* Hf2ZnC in P63/mmc: PET-OMat-S (machine-learned potential) heat of formation -0.61 eV/atom
* Pd₄Ag₂MgZn in P4/mmm, tetragonal: PET-MAD-S 1.6 (machine-learned potential) bulk modulus B0 116 GPa
* C₂₄H₁₅F₆O₈PTe₈ in P-1, triclinic: rVV10 ρ_calc 3.243 g/cc, mean nearest-neighbour (NN) spacing 1.376 angstrom, unit cell dimension a 7.667 angstrom, b-axis lattice constant 10.20 angstrom, cell length c 11.39 angstrom, mean bond length between the Te site and its 2 nearest neighbours 2.115 angstrom
* Ni2CuAl4 in C2/m: DFT-r2SCAN ΘD (elastic) 455.4 K
* InGaB₄As₆ in Cm, monoclinic, -1% [001] uniaxial strain: PBE0 calculated band gap 1.54 eV
* Pb₂UP₂O₁₀ in C2/m, monoclinic: DFT-HSE06 (remark: doubtful: it relaxed to a cell whose proportions differ from the given one's by over 8%) calculated band gap 4.64 eV
* TiW₆Al in R-3m, rhombohedral: DFT-PBEsol average volume per atom 15.4 Å3/atom
* Y₄AsSb₂Se in Imma, orthorhombic, Imma ordered phase, 62% dissimilar pairs: DFT-PBEsol average volume per atom 26.1 Å3/atom
* MnRhBi₃ in Cmmm, orthorhombic: DFT-r2SCAN magnetic moment per atom 0.85 μB per atom
* CaLaMg₄Cu₄ in P-1, triclinic: DFT-HSE06 mean density of states in a window of roughly ±0.2 eV centred on EF 0.443 states/eV per atom
* HgCr₂O₄ in I4₁/amd, tetragonal, -1% equibiaxial strain in (100): DFT-HSE06 calculated band gap 2.80 eV
* Ba3SrFe2O6 in C2: DFT-HSE06 magnetic moment per atom 0.50 μB per atom
* Mg₃VCo₄ in R-3m, rhombohedral: DFT-PBEsol average volume per atom 12.5 Å3/atom
* Cs₂IrF₆ in P-3m1, trigonal: BLYP mean density of states in a window of roughly ±0.2 eV centred on EF 0.901 states/eV per atom, spin polarization near the Fermi level -98.48 %, maximum local spin moment 0.668 μB
* Fe₂Zn₃Ge in P6₃/mmc, hexagonal: DFT-PBEsol magnetic moment per atom 0.81 μB per atom
* Co2PtNi in P4/mmm: OFR2 (remark: doubtful: it includes the strain energy of another functional's geometry) heat of formation -0.07 eV/atom
* NbTiIr₆ in P-6m2, hexagonal: PET-OMAD-S (machine-learned potential) (remark: without LO-TO splitting) highest Γ-point phonon frequency 254 cm⁻¹
* MgMnRhPt in F-43m, cubic: DFT-r2SCAN magnetic moment per atom 1.15 μB per atom
* TiMoGe in Pnma, orthorhombic, pressurized to 2.5 GPa: DFT-r2SCAN calculated band gap 0.00 eV
* D022 VAl₃: DFT (LDA) average volume per atom 14.1 Å3/atom
* LiAg₂PCl₆ in R3, rhombohedral: HSE06+D3 calculated band gap 4.45 eV
* MgZnHg₂SeTe₃ in Aem2, orthorhombic: DFT-HSE06 ρ_calc 6.291 g/cc, mean nearest-neighbour (NN) spacing 2.646 angstrom, unit cell dimension a 8.913 angstrom, b-axis lattice constant 8.955 angstrom, cell length c 12.60 angstrom
* V₂TaIr₉ in P4/mmm, tetragonal: DFT-PBEsol bulk modulus B0 355 GPa
* α-NiMoO₄: PBEsol+SOC maximum local spin moment 1.527 μB, largest absolute orbital contribution to an atom's magnetic moment 0.155 μB; vs measured: ordered moment 1.62 μB (for Ni, 1.5 K, neutron powder diffraction)